{"formula": "cubic potassium tantalate (KTaO3)", "sg": "#221", "xc": "PET-OMat-S (machine-learned potential)", "volume [Å³ per atom]": 13.1, "measured": "volume 12.69 Å³/atom (298 K, diffraction)"}
{"formula": "PdNi3Ge4", "sg": "Pm", "case": "-0.75% uniaxial strain along [001]", "xc": "DFT-PBE", "volume [Å³ per atom]": 14.6}
{"formula": "monoclinic ZrHfSi3", "sg": "#9", "case": "ε_biax = -1.2% in the (001) plane", "xc": "DFT-r2SCAN", "volume [Å³ per atom]": 16.1}
{"formula": "orthorhombic CdPbSSe", "sg": "#25", "xc": "DFT-PBE", "volume [Å³ per atom]": 27.4}
{"formula": "hexagonal ordered Ta0.5Nb0.5N", "sg": "#187", "xc": "PET-OMAD-S (machine-learned potential)", "volume [Å³ per atom]": 10.4}
{"formula": "hexagonal Hg9Co2K", "sg": "#191", "xc": "DFT-PBEsol", "remark": "doubtful: it relaxed to a cell whose proportions differ from the given one's by over 8%", "volume [Å³ per atom]": 20.4}
{"formula": "Ba3ZrTi2O9", "sg": "Amm2", "case": "-2% uniaxial strain along [100]", "xc": "DFT-PBE", "volume [Å³ per atom]": 14.0}
{"formula": "trigonal AlIn2N3", "sg": "#156", "xc": "MACE-MPA-0 (machine-learned potential)", "volume [Å³ per atom]": 14.2}
{"formula": "rhombohedral Cd4S2SeTe", "sg": "#160", "xc": "DFT-PBEsol", "volume [Å³ per atom]": 27.8}
{"formula": "cubic SrZrO3", "sg": "Pm-3m", "xc": "DFT-PBEsol", "volume [Å³ per atom]": 14.1, "measured": "SrZrO3 (Pnma): volume 13.79 Å³/atom (diffraction)"}
{"formula": "monoclinic NiRuSi2", "sg": "#4", "case": "ε_[010] = +2%, uniaxial", "xc": "DFT-r2SCAN", "volume [Å³ per atom]": 12.1}
{"formula": "Cs2S3", "sg": "Cmc21", "xc": "DFT-PBE", "volume [Å³ per atom]": 36.8, "measured": "volume 34.21 Å³/atom (diffraction)"}
{"formula": "orthorhombic Nb2RbO5", "sg": "#65", "xc": "DFT-r2SCAN", "volume [Å³ per atom]": 12.8}
{"formula": "CdS", "sg": "P63mc", "xc": "PW91", "volume [Å³ per atom]": 26.3, "measured": "CdS (F-43m): volume 24.81 Å³/atom (diffraction)"}
{"formula": "rock-salt KCl", "sg": "Fm-3m", "xc": "DFT-PBEsol", "volume [Å³ per atom]": 30.4, "measured": "volume 30.94 Å³/atom (diffraction)"}
{"formula": "tetragonal TaGaBa2O6", "sg": "#123", "case": "ε_biax = -1.2% in the (100) plane", "xc": "DFT-r2SCAN", "volume [Å³ per atom]": 13.1}
{"formula": "rock-salt ZnS", "sg": "Fm-3m", "xc": "DFT-PBE", "volume [Å³ per atom]": 16.6, "measured": "ZnS (4-layer polytype, P63mc): volume 19.81 Å³/atom (diffraction)"}
{"formula": "hexagonal tantalum nitride (TaN)", "sg": "#186", "xc": "PET-MAD-S 1.6 (machine-learned potential)", "volume [Å³ per atom]": 12.9, "measured": "TaN (P6/mmm): volume 11.28 Å³/atom (diffraction)"}
{"formula": "InAlO3", "sg": "R32", "xc": "DFT-r2SCAN", "volume [Å³ per atom]": 10.6}
{"formula": "orthorhombic TiSnSr2O6", "sg": "#38", "xc": "DFT-PBEsol", "volume [Å³ per atom]": 13.0}
{"formula": "B2 RuAl", "sg": "Pm-3m", "xc": "DFT (LDA)", "volume [Å³ per atom]": 12.9, "measured": "volume 13.39 Å³/atom (diffraction)"}
{"formula": "NaCuH2S2", "sg": "Pccm", "xc": "DFT-PBE", "volume [Å³ per atom]": 17.1}
{"formula": "SrPbTi2O6", "sg": "P4mm", "xc": "MACE-MPA-0 (machine-learned potential)", "volume [Å³ per atom]": 12.7}
{"formula": "tetragonal Al2Co4NbTi", "sg": "#115", "xc": "PET-OMat-S (machine-learned potential)", "volume [Å³ per atom]": 12.9}